Calculated properties

NbW [Cmmm], (010) surface, 13.5 Å film
functional: GGA-PBEsol
mean nearest-neighbour distance: 2.729 angstrom
film thickness (nucleus to nucleus): 11.33 angstrom
shortest interatomic contact: 2.658 angstrom

CdMgAl<sub>2</sub>Ga<sub>2</sub>O<sub>8</sub> [Imm2]
functional: SevenNet-0 (machine-learned potential)
atomic volume: 11 A^3/atom

MnZn(110) surface [Pm-3m], film thickness 6.2 Å
functional: DFT-LDA
remark: doubtful: it includes the strain energy of another functional's geometry
surface energy σ: 2.2 J m⁻²

W2Mo2Se7Te [Pm]
functional: MACE-MPA-0+D3(BJ) (machine-learned potential)
atomic volume: 21 A^3/atom

P2-NaCoO<sub>2</sub> [P6<sub>3</sub>/mmc], neutral vacancy on the Na sublattice, 32-atom supercell, referenced to the pure elements
functional: TPSS
remark: doubtful: it includes the strain energy of another functional's geometry
formation energy E<sub>f</sub>: 1.8 eV

SiS<sub>2</sub>, (110) film, ~14 Å thick
functional: GGA-PBEsol
ionisation energy: 6.8 eV

Pt2Pd2GeSi3 [Pm]
functional: GGA-PBEsol
formation energy: -0.6 eV per atom

InAl<sub>3</sub>C<sub>3</sub> [P-6m2], As incorporated on the C sublattice (4-fold site), substituted fraction x = 1/12
functional: GGA-PBEsol
mean density of states in a window of roughly ±0.4 eV centred on E<sub>F</sub>: 0.244 states/eV per atom

V2HfMoO8 [Cmmm], Nb substituting for V, 1 in 4
functional: GGA-PBE
a-axis lattice constant: 6.695 angstrom
cell parameter along the b axis: 6.692 angstrom
lattice constant c: 6.105 angstrom
average nearest-neighbor distance at the 6-coordinate dopant site: 2.001 angstrom
relative change in volume per atom: 2.682 %

baddeleyite TiO<sub>2</sub>(001) surface, film thickness 10.0 Å
functional: DFT-LDA
electron affinity χ: 5.4 eV
lab value: TiO2 (rutile, P42/mnm): electron affinity 4 eV (single crystal, derived from Au barrier height, assuming effective mass 9 m0, Au Schottky barrier)

HfNi<sub>2</sub>Si<sub>2</sub>(100) surface [I4/mmm], film thickness 3.8 Å
functional: GGA-PBEsol
mean density of states in a window of roughly ±0.2 eV centred on E<sub>F</sub>: 0.573 states/eV per atom

MgAg<sub>6</sub>Zn [P4/mmm], neutral Zn-on-Mg antisite defect, 32-atom supercell, referenced to the pure elements
functional: GGA-PBEsol
formation energy E<sub>f</sub>: 0.6 eV

w-AlN
functional: DFT-LDA
computed E<sub>g</sub> (direct): 4.395 eV
lab value: band gap 6.2 eV (wurtzite, 298 K)

Hg<sub>2</sub>P<sub>3</sub>Cl(001) surface [C2/c], film thickness 3.7 Å
functional: GGA-PBE
ionisation energy: 5.2 eV

RhCo<sub>2</sub>Ni [Pmm2]
functional: GGA-PBE
mean density of states in a window of roughly ±0.4 eV centred on E<sub>F</sub>: 1.130 states/eV per atom
spin polarization around the Fermi energy: -41.12 %
maximum site-projected spin moment: 1.893 μB

KGdOSe(11-20) surface [R3m], film thickness 7.7 Å
functional: GGA-PBE
maximum site-projected spin moment: 6.778 μB

Y<sub>2</sub>Re<sub>4</sub>SiGeC<sub>2</sub> [Amm2]
functional: MACE-MPA-0 (machine-learned potential)
remark: doubtful: the cell and its end members may not have kept one structure
enthalpy of mixing ΔH<sub>mix</sub> from the Cmcm end members YRe<sub>2</sub>SiC and YRe<sub>2</sub>GeC: -1.602 meV per atom

MgZn<sub>3</sub>O<sub>4</sub> [P3m1], neutral vacancy on the Zn sublattice (site 2 of 3), cell size N<sub>atoms</sub> = 32
functional: vdW-DF-C09
remark: doubtful: the moment doesn't fit the electron count, so bands are partly filled on this k-mesh
total spin magnetic moment of the cell: 1.784 μB
maximum site-projected spin moment: 0.379 μB

MoSSe [P6<sub>3</sub>mc], sheet, number of layers: 2
functional: DFT-LDA
cleavage energy E<sub>cl</sub>: 0.4 J m⁻²

L21 Co<sub>2</sub>MnSi(110) surface, film thickness 3.9 Å
functional: GGA-PBEsol
surface energy σ: 2.5 J m⁻²

rutile HfO2 [P42/mnm], (110) surface, 13.8 Å film
functional: r2SCAN+rVV10
computed E<sub>g</sub> (direct): 4.391 eV
lab value: bulk HfO2 (monoclinic, P21/c): smallest direct gap 5.61 eV (powder, 300 K, diffuse reflectance)

Ag<sub>3</sub>Cd(0001) surface [P6<sub>3</sub>/mmc], film thickness 9.5 Å
functional: GGA-PBE
mean density of states in a window of roughly ±0.2 eV centred on E<sub>F</sub>: 0.448 states/eV per atom

TiNbInC [P-6m2]
functional: PET-OMat-S (machine-learned potential)
bulk modulus: 130 GPa

Ni6CuAg2In3 [P-6m2]
functional: PET-OMat-S (machine-learned potential)
C44: 34.89 GPa
largest normal-mode wavenumber at the simulation cell's Brillouin-zone center: 272.5 cm⁻¹
enthalpy of mixing ΔH<sub>mix</sub> from the P-6m2 end members Ni<sub>2</sub>AgIn and Ni<sub>2</sub>CuIn: -2.107 meV per atom
ν<sub>VRH</sub>: 0.352
longitudinal sound speed in the polycrystalline material: 4.325 km/s
polycrystalline transverse sound velocity: 2.064 km/s

TaC [P6<sub>3</sub>mc], neutral vacancy on the C sublattice (site 1 of 2), cell size N<sub>atoms</sub> = 32
functional: GGA-PBEsol
mean density of states in a window of roughly ±0.4 eV centred on E<sub>F</sub>: 0.411 states/eV per atom

HfZr<sub>3</sub>O<sub>8</sub> [Amm2], neutral vacancy on the Zr sublattice (site 2 of 2), cell size N<sub>atoms</sub> = 24
functional: GGA-PBEsol
average displacement of first-nearest-neighbor atoms away from the defect site: 0.280 angstrom
maximum host-atom displacement: 0.357 angstrom

BiSbTe3 [R3m], sheet, 1 layer
functional: r2SCAN+D4
remark: doubtful: it includes the strain energy of another functional's geometry
formation energy: -0.1 eV per atom

Sr<sub>2</sub>SnTiO<sub>6</sub> [Fm-3m]
functional: SevenNet-0+D3(BJ) (machine-learned potential)
atomic volume: 13 A^3/atom

CrCl3 [C2/m]
functional: vdW-DF
remark: doubtful
orientationally averaged effective hole mass (harmonic average): 2.669 m0

α-Si<sub>3</sub>N<sub>4</sub>, O incorporated on the N sublattice (site 4 of 4), substituted fraction x = 1/16
functional: SevenNet-0 (machine-learned potential)
substitutional energy: -1.5 eV

Ti2GeSi3 [P2/c], (001) surface, 4.3 Å film
functional: GGA-PBEsol
work function Φ: 4.0 eV

CuCr2S4 [I41/amd], neutral O interstitial, 28-atom cell
functional: HSE
total spin magnetic moment of the cell: 20.19 μB
maximum site-projected spin moment: 2.746 μB